| formula | symmetry | case | method | remark | result | observed |
|---|---|---|---|---|---|---|
| MoTiSnTe6 | Cm, #8 | - | revPBE | - | electronic density of states near the Fermi level (within about 0.2 eV) 0.536 states/eV per atom | - |
| Ti2HgC2 | P4mm | +1.5% uniaxial strain along [110], other dimensions held | r²SCAN | - | electronic density of states near the Fermi level (within about 0.2 eV) 0.278 states/eV per atom | - |
| PtLa2O4 | I4/mmm, #139 | at 2 GPa | revPBE | doubtful | electronic density of states near the Fermi level (within about 0.2 eV) 0.311 states/eV per atom | - |
| Ni3Co | P63/mmc, #194 | - | DFT-LDA | - | electronic density of states near the Fermi level (within about 0.2 eV) 1.567 states/eV per atom; spin polarization P close to the Fermi level -78.04 %; highest spin magnetic moment among all atomic sites 1.712 Bohr magnetons | Ni3Co (alloy, Fm-3m): ordered moment = 1.9 μB (for Co, neutron diffuse scattering) |
| Re3B | Cmcm | at 15 GPa | r²SCAN | - | electronic density of states near the Fermi level (within about 0.2 eV) 0.515 states/eV per atom | - |
| TaCrMoC3 | P3m1 | +1% biaxial strain in the (0001) plane | GGA-PBE | - | electronic density of states near the Fermi level (within about 0.2 eV) 0.454 states/eV per atom; spin polarization P close to the Fermi level -3.68 %; highest spin magnetic moment among all atomic sites 1.603 Bohr magnetons; energy difference ΔE with respect to the unstrained lattice 3.061 meV atom⁻¹; average in-plane stress (tensile positive) 4.934 GPa | - |
| simple cubic antimony | - | - | PBE+SOC | doubtful | electronic density of states near the Fermi level (within about 0.2 eV) 0.509 states/eV per atom | - |
| NiTiSi2 | P4/mmm, #123 | - | GGA-PBEsol | - | electronic density of states near the Fermi level (within about 0.2 eV) 0.468 states/eV per atom; modulus of rigidity (Hill average) 53.25 GPa; E_Hill 144.7 GPa; elastic tensor component C11 215.1 GPa; elastic tensor component C12 174.5 GPa; elastic tensor component C13 118.4 GPa | - |
| Ag2CuCo | P4/mmm, #123 | - | GGA-PBEsol | - | electronic density of states near the Fermi level (within about 0.2 eV) 0.874 states/eV per atom; mean Fermi speed 3.206 10⁵ m/s; spin polarization P close to the Fermi level -66.41 %; highest spin magnetic moment among all atomic sites 1.736 Bohr magnetons | - |
| VMoN2 | P-6m2 | +1% uniaxial strain along [11-20] | GGA-PBE | - | electronic density of states near the Fermi level (within about 0.2 eV) 0.498 states/eV per atom; mean Fermi speed 4.036 10⁵ m/s; energy difference ΔE with respect to the unstrained lattice 1.507 meV atom⁻¹; uniaxial stress (tension positive) 5.416 GPa | - |
| SrGa2 (strontium digallide) | P6/mmm, #191 | - | GGA-PBE | - | electronic density of states near the Fermi level (within about 0.2 eV) 0.460 states/eV per atom; mean Fermi speed 5.220 10⁵ m/s; direction-averaged ω_p 3.784 eV; ω_p (basal plane) 4.184 eV; bare c-axis plasma frequency ω_p,c 2.818 eV; orientation-averaged ρλ product 20.59 10⁻¹⁶ Ω m² | - |
| Au2Sc | P6/mmm, #191 | at 3 GPa | AM05 | - | electronic density of states near the Fermi level (within about 0.2 eV) 0.787 states/eV per atom; mean Fermi speed 4.325 10⁵ m/s | - |
| RuScGe | P-62m, #189 | -2.4% biaxial strain in the (0001) plane | GGA-PBE | doubtful | electronic density of states near the Fermi level (within about 0.2 eV) 0.407 states/eV per atom | - |
| Zr4WC5 | R-3m | +1.2% uniaxial strain along [0001] | GGA-PBEsol | - | electronic density of states near the Fermi level (within about 0.2 eV) 0.236 states/eV per atom; energy difference ΔE with respect to the unstrained lattice 2.045 meV atom⁻¹; uniaxial stress (tension positive) 4.780 GPa | - |
| MnRu2Nb | Fm-3m, #225 | - | rSCAN | - | electronic density of states near the Fermi level (within about 0.2 eV) 0.674 states/eV per atom; mean Fermi speed 3.742 10⁵ m/s; spin polarization P close to the Fermi level 69.89 %; highest spin magnetic moment among all atomic sites 3.690 Bohr magnetons | - |
| PbHg4SiP4 | Amm2, #38 | - | GGA-PBEsol | doubtful: the cell's symmetry or starting geometry may have kept it from a lower structure | electronic density of states near the Fermi level (within about 0.2 eV) 0.304 states/eV per atom | - |
| MnCoAs2 | Pmn21, #31 | - | DFT-LDA | - | electronic density of states near the Fermi level (within about 0.2 eV) 0.890 states/eV per atom; spin polarization P close to the Fermi level -62.35 %; highest spin magnetic moment among all atomic sites 1.370 Bohr magnetons | - |
| AgInSn2 | P-6m2 | -3% uniaxial strain along [11-20] | r²SCAN | - | electronic density of states near the Fermi level (within about 0.2 eV) 0.434 states/eV per atom; energy difference ΔE with respect to the unstrained lattice 1.283 meV atom⁻¹; uniaxial stress (tension positive) -0.401 GPa | - |
| rocksalt lanthanum monoxide | Fm-3m, #225 | - | GGA-PBE | - | electronic density of states near the Fermi level (within about 0.2 eV) 0.524 states/eV per atom | - |
| LaIr2 | Fd-3m | -4.5% biaxial strain in the (001) plane | GGA-PBEsol | - | electronic density of states near the Fermi level (within about 0.2 eV) 0.627 states/eV per atom | - |
| PbTh | R-3m, #166 | - | r2SCAN+SOC | doubtful | electronic density of states near the Fermi level (within about 0.2 eV) 0.698 states/eV per atom | - |
| WC-type tungsten mononitride | - | +3% biaxial strain in the (0001) plane, other dimensions held | DFT-LDA | doubtful: the k-mesh, or the interpolation on it, may be too coarse | electronic density of states near the Fermi level (within about 0.2 eV) 0.525 states/eV per atom | - |
| InBiO2Se | I4mm, #107 | - | DFT-LDA | - | electronic density of states near the Fermi level (within about 0.2 eV) 0.175 states/eV per atom | - |
| Hf3Ti3C4 | P3m1 | at 16 GPa | GGA-PBEsol | - | electronic density of states near the Fermi level (within about 0.2 eV) 0.374 states/eV per atom | - |
| AgMo | Cmmm, #65 | - | TPSS | doubtful: it relaxed to a cell whose proportions differ from the given one's by over 8% | electronic density of states near the Fermi level (within about 0.2 eV) 0.708 states/eV per atom; mean Fermi speed 5.668 10⁵ m/s | - |
| MoNbSe3Te | P3m1, #156 | +2% biaxial strain in the (0001) plane | r2SCAN+D3(BJ) | doubtful: the average over energy may be far from the value at the Fermi level itself, and can even change the other way | electronic density of states near the Fermi level (within about 0.2 eV) 0.512 states/eV per atom | - |
| AgCuSn | I4/mmm | - | r²SCAN | - | electronic density of states near the Fermi level (within about 0.2 eV) 0.321 states/eV per atom | - |
| TaTiC2 | P4/mmm, #123 | - | PW91 | - | electronic density of states near the Fermi level (within about 0.2 eV) 0.303 states/eV per atom; mean Fermi speed 6.686 10⁵ m/s | - |
| rocksalt hafnium carbide | - | at 20 GPa | GGA-PBE | - | electronic density of states near the Fermi level (within about 0.2 eV) 0.140 states/eV per atom; direction-averaged ω_p 3.568 eV; orientation-averaged ρλ product 27.63 10⁻¹⁶ Ω m² | - |
| Ag3In3SnSb | Pm | -1.2% biaxial strain in the (010) plane | DFT-LDA | - | electronic density of states near the Fermi level (within about 0.2 eV) 0.350 states/eV per atom; energy difference ΔE with respect to the unstrained lattice 0.954 meV atom⁻¹; average in-plane stress (tensile positive) -0.755 GPa | - |
| NbS2 (niobium disulfide) | P-3m1, #164 | at 8 GPa | SCAN | - | electronic density of states near the Fermi level (within about 0.2 eV) 0.427 states/eV per atom; mean Fermi speed 6.000 10⁵ m/s | - |
| TiNbSrBaO6 | P4mm, #99 | -2.4% biaxial strain in the (001) plane | revPBE | - | electronic density of states near the Fermi level (within about 0.2 eV) 0.189 states/eV per atom | - |